According to SevenNet-0 (machine-learned potential), TaTiC2 (No. 166) (+1.6% uniaxial strain along [1-100]) has a mean atomic volume of 10.8 A^3/atom.

According to GGA-PBE, Zr2CN (No. 123) (+1.2% biaxial strain in the (001) plane) has a mean atomic volume of 12.8 A^3/atom.

At the rev-vdW-DF2 level, MoTiSe2Te2 (P3m1) shows a mean atomic volume of 23.6 A^3/atom.

At the GGA-PBEsol level, TiNbHfN3 (No. 156) shows a mean atomic volume of 10.4 A^3/atom.

At the GGA-PBE level, dicobalt silicide (No. 225) (spins alternating (001) planes) shows a mean atomic volume of 12.2 A^3/atom. When Co2Si (Pnma) is measured, the volume is 10.89 Å³/atom (diffraction).

At the revPBE level, fluorite-type cobalt disilicide (-0.75% biaxial strain in the (110) plane) shows a mean atomic volume of 13.0 A^3/atom. Experimentally, unstrained CoSi2 (Fm-3m) has a volume of 12.87 Å³/atom (diffraction).

According to PET-OMat-S (machine-learned potential), AlInSc2N4 (No. 12) has a mean atomic volume of 11.1 A^3/atom.

According to PBE+D3(BJ), SnTiSe4 (No. 156) has a mean atomic volume of 23.5 A^3/atom.

At the PET-MAD-S 1.6+D3(BJ) (machine-learned potential) level, Cs2SnF6 (Fm-3m) shows a mean atomic volume of 20.8 A^3/atom.

At the GGA-PBEsol level, Zr2CoCu (Pm) shows a mean atomic volume of 16.4 A^3/atom.

According to MACE-MPA-0 (machine-learned potential), Mo3WN4 (No. 187) (-3% uniaxial strain along [0001]) has a mean atomic volume of 9.8 A^3/atom.

According to SevenNet-0 (machine-learned potential), CuSbTe2 (R-3m) has a mean atomic volume of 26.0 A^3/atom.